DFT results

* NbHfSiGe (Pmmm): PBEsol density of states within about 0.2 eV of the Fermi energy 0.567 states/eV per atom, Fermi-surface average of vF 5.271 10⁵ m/s
* FePtNi (P3m1), +1.6% biaxial strain in the (11-20) plane: PBEsol lattice parameter a 2.665 Å, cell length c 6.354 Å, density 13.34 g/cm³, ⟨dNN⟩ 2.518 Å, shortest center-to-vertex distance in the Ni coordination polyhedron 2.471 Å, longest Ni–neighbour distance in the first coordination sphere 2.708 Å
* Mg4Se3Te (Cm): SevenNet-0 (machine-learned potential) atomic volume 28.7 Å³ per atom
* Er (Fm-3m), +1.6% uniaxial strain along [001], other dimensions held: PBEsol magnetic moment 2.19 μB/atom [expt.: unstrained Er (phase not stated): saturation moment per atom = 9.1 μB (near 0 K)]
* hexagonal MoTe₂, +2% uniaxial strain along [11-20], other dimensions held: vdW-DF-cx (remark: without LO-TO splitting) highest-frequency Γ mode without LO–TO splitting 286 cm⁻¹ [expt.: unstrained MoTe2 (P63/mmc): highest zone-centre phonon = 290 cm⁻¹ (micro-Raman)]
* VNbCN (R3m), -1.6% biaxial strain in the (0001) plane: r2SCAN+rVV10 density of states within about 0.2 eV of the Fermi energy 0.405 states/eV per atom, Fermi-surface average of vF 4.806 10⁵ m/s
* MgCdZn₂S₄ (P3m1), +0.75% biaxial strain in the (0001) plane: mBJ theoretical minimum direct energy gap 3.202 eV
* AgTl4 (Im-3m), at 2 GPa: MACE-MPA-0 (machine-learned potential) arithmetic mean of the Voigt and Reuss shear moduli 6.71 GPa, E_VRH 18.87 GPa, C11 47.78 GPa, C12 26.03 GPa, C44 4.81 GPa, polycrystalline Poisson's ratio ν (Hill average) 0.406
* Mn₄CoP (P4/mcc): MACE-MPA-0 (machine-learned potential) atomic volume 11.1 Å³ per atom
* Li4CoCuIn2 (R3m), +1.5% biaxial strain in the (11-20) plane, other dimensions held: MACE-MPA-0 (machine-learned potential) strain-induced change in total energy 2.426 meV atom⁻¹, half-trace of the in-plane stress tensor (compression negative) 1.597 GPa
* Mo₃ReS₈ (Imm2): GFN1-xTB (tight binding) (remark: doubtful: it relaxed to a cell whose proportions differ from the given one's by over 8%) frequency of the lowest Γ-point optical mode (negative values denote imaginary frequencies) 18.37 cm⁻¹
* CuInSSe (R3m), -1% uniaxial strain along [11-20]: PBE strain-induced change in total energy 0.539 meV atom⁻¹, uniaxial tensile stress (negative in compression) -0.676 GPa